First-principles data

| formula | space group | system | theory | volume per atom [Å^3/atom] | experiment |
|---|---|---|---|---|---|
| LuInO3 | R-3c, #167 | - | DFT-PBE | 14.3 | - |
| FeCo2Ni | P4/mmm, #123 | - | DFT-PBE | 11.1 | - |
| ZrTiN2 | R-3m, #166 | (0001) plane strained biaxially by -0.8% | PET-MAD-S 1.6 (machine-learned potential) | 10.7 | - |
| Au2O3 | Fdd2 | +2.4% uniaxial strain along [001] | AM05 | 13.2 | unstrained Au2O3 (Fdd2): volume 12.95 Å³/atom (diffraction) |
| YScAlN3 | Imm2 | - | MACE-MPA-0+D3(BJ) (machine-learned potential) | 11.4 | - |
| FeNbO2F2 | Imma, #74 | - | PBE+U | 12.5 | - |
| Zr4TaC5 | I4/mmm, #139 | [100] axis strained uniaxially by -1.6% | SevenNet-0 (machine-learned potential) | 12.6 | - |
| ScSbSeTe2 | P2_1/m, #11 | - | PBE+D3(BJ) | 28.8 | - |
| Hf2V2GeSi | P4mm, #99 | - | DFT-r2SCAN | 16.1 | - |
| Tl2Ba2CuO6 | I4/mmm | +3% biaxial strain in the (100) plane | PET-OMAD-S (machine-learned potential) | 16.2 | unstrained Tl2Ba2CuO6 (Cmce): volume 15.87 Å³/atom (diffraction) |
| B-Nb2O5 | - | [010] axis strained uniaxially by -0.8% | DFT-PBEsol | 12.0 | unstrained Nb2O5 (C2/c): volume 11.91 Å³/atom (diffraction) |
| RuCo2NiSi8 | Pmmm, #47 | - | DFT-r2SCAN | 13.2 | - |
| Sr2HfNbO6 | I4/m, #87 | (100) plane strained biaxially by -0.75% | PET-OMat-S (machine-learned potential) | 13.6 | - |
| In4SbAs3 | P-43m, #215 | (001) plane strained biaxially by +3% | GFN1-xTB (tight binding) | 30.0 | - |
| BPS4 | I222, #23 | (001) plane strained biaxially by +3.6% | PBEsol+D3(BJ) | 20.1 | unstrained BPS4 (I222): volume 22.15 Å³/atom (diffraction) |
| Sn2PbS3 | P-3m1, #164 | - | DFT-PBEsol | 24.3 | - |
| Hf3V3C4 | P3m1, #156 | - | MACE-MPA-0 (machine-learned potential) | 13.2 | - |
| Pt2HgTe3 | P-3m1 | -3% biaxial strain in the (0001) plane | DFT-PBEsol | 23.6 | - |
| BiSeCl | Pnma, #62 | - | PET-OMAD-S (machine-learned potential) | 27.8 | - |
| YScB2N4 | P2/m, #10 | - | DFT-PBE | 10.2 | - |
| Hf3CN2 | P2/m, #10 | (100) plane strained biaxially by +3% | DFT-r2SCAN | 12.3 | - |
| K2Te | Fm-3m | +0.5% biaxial strain in the (110) plane | DFT (LDA) | 41.6 | unstrained K2Te (Fm-3m): volume 45.15 Å³/atom (diffraction) |
| gray tin (Sn) | - | at 2 GPa | GFN1-xTB (tight binding) | 33.3 | Sn (Fd-3m) at ambient pressure: volume 34.19 Å³/atom (diffraction) |
| alpha-V2O5 | Pmmn, #59 | - | DFT-r2SCAN | 12.7 | volume 12.65 Å³/atom (diffraction) |
| GaAl6P7 | R3m | - | DFT-PBEsol | 20.4 | - |
| CeB6 | Pm-3m, #221 | [111] axis strained uniaxially by +1% | PBEsol+D3(BJ) | 9.6 | unstrained CeB6 (Pm-3m): volume 10.12 Å³/atom (165 K, diffraction) |
| Hg4TeSe3 | P-43m, #215 | (001) plane strained biaxially by +3% | DFT-PBE | 33.0 | - |
| In6TeO12 | R-3, #148 | - | PBEsol+U | 12.4 | - |
| B1 RbF | - | - | PET-MAD-S 1.6 (machine-learned potential) | 22.2 | volume 22.43 Å³/atom (diffraction) |
| In3BAs3Bi | Amm2, #38 | - | PET-OMat-S (machine-learned potential) | 24.8 | - |
| Ge5Si11 | Pm, #6 | (001) plane strained biaxially by +0.5% | GFN1-xTB (tight binding) | 22.8 | - |
| PdAl2Ge2 | P-3m1, #164 | - | DFT (LDA) | 17.4 | - |